Formula; Symmetry; Case; Theory; Remark; Result; experiment
ordered Mg0.8Zn0.2O; R-3m; Mg_Zn^0 defect, 40 atoms per supercell, pure elements as reference; SevenNet-0 (machine-learned potential); -; ΔEf -2.79 eV; -
ordered Sc0.8In0.2N; C2/m; -; HSEsol; -; calculated band gap Eg 1.72 eV; -
Ru2TaTi (110) surface; P4/mmm; 8.7 Å thick; AM05; -; E_vac − EF 4.22 eV; -
cubic RbCaF3; -; -; LAK; -; volume per atom 17.7 Å3/atom; volume 17.56 Å³/atom (diffraction)
ordered Hf0.5Ti0.5Si2 (110) surface; F222; 4.3 Å thick; rev-vdW-DF2; doubtful: it includes the strain energy of another functional's geometry; surface formation energy 2.07 J/m^2; -
GeS2; I-42d; V_Ge^0 defect, 24-site supercell; HSE06@PBE; -; "calculated widest gap in the density of states around EF 2.606 eV; calculated electronic gap between occupied and empty levels 2.606 eV"; undoped GeS2 (phase not stated): band gap 3.4 eV
CuCo; R-3m; -; PBEsol; -; "a 2.461 Å; unit cell dimension c 12.44 Å; ρ 9.353 g/cm3; average nearest-neighbor distance 2.461 Å; minimum nearest-neighbour distance 2.461 Å"; -
Na2PtC2; P-3m1; (11-20) surface, 4.5 Å film; r2SCAN; -; surface formation energy 0.47 J/m^2; -